First-principles data

crystal & symmetry & theory & result & experiment \\
\hline
Zn2TeS & I-42d, No. 122 & HSE06 & computed lowest direct bandgap 2.57 eV & - \\
Na3Sr3GaAs4 & P63mc & HSE06 & computed lowest direct bandgap 1.07 eV & - \\
Cu2MgSiSe3S & Cm & HSE06 & computed lowest direct bandgap 2.22 eV; computed E_gap with SO coupling 2.19 eV & - \\
SrCaSb & I4/mmm, No. 139 & r²SCAN+rVV10 & computed lowest direct bandgap 0.37 eV & - \\
Ba2U2O7 & Imma, No. 74 & HSE06 & computed lowest direct bandgap 3.63 eV & - \\
Na3MoCl6 & P-31c & r²SCAN+U+rVV10 & computed lowest direct bandgap 3.90 eV; computed E_gap with SO coupling 3.87 eV & - \\
SmSI-type HfNCl & - & HSE06 & computed lowest direct bandgap 3.64 eV; computed E_gap with SO coupling 3.19 eV & smallest direct gap = 4.0 eV (powder, optical spectroscopy), band gap = 3.5 eV (β, indirect, approximate) \\
NaNbO2 & P63/mmc & HSE06 & computed lowest direct bandgap 2.41 eV; computed E_gap with SO coupling 2.26 eV & - \\